Crystal & Symmetry & System & Method & Remark & Result & experiment \\
\hline
FeNi3Al4 & P4/mmm & -1.2% biaxial strain in the (100) plane & rev-vdW-DF2 & - & average DOS within approximately ±0.2 eV of the Fermi level 0.608 states/eV per atom; total energy per atom referenced to zero strain 2.449 meV/atom; mean in-plane stress (negative in compression) -2.582 GPa & - \\
Al & P6/mmm & - & SevenNet-0 (machine-learned potential) & - & mean atomic volume 17.0 Å³/atom & Al (Fm-3m): volume 16.60 Å³/atom (diffraction) \\
ordered Zr$_{0.5}$Hf$_{0.5}$Zn$_2$ & F-43m, #216 & lattice fixed to that of ZrTiZn$_4$ & r2SCAN & - & average nearest-neighbor distance ⟨d$_{NN}$⟩ 2.699 angstrom; ⟨d$_{NN}$⟩ (Hf site, 16-fold coordination) 3.027 angstrom & - \\
ZrNbCN & R3m, #160 & - & MS1 & - & mean atomic volume 11.7 Å³/atom & - \\
PdY$_2$N$_2$ & I4/mmm, #139 & - & PBEsol & without LO-TO splitting & top zone-centre optical mode 601 cm^-1 & - \\
SnCuP$_2$ & I-42d, #122 & - & PBEsol & - & formation energy from the elements -0.03 eV atom⁻¹ & - \\
ZnAg$_3$La$_4$ & P4/mmm, #123 & at 4 GPa & HSE06 & - & calculated energy gap 0.00 eV & - \\
ZnSb2 & I4122 & on the lattice of CdSb2 & HSE06 & - & lowest zone-centre optic mode frequency (negative when imaginary) 39.15 cm^-1 & - \\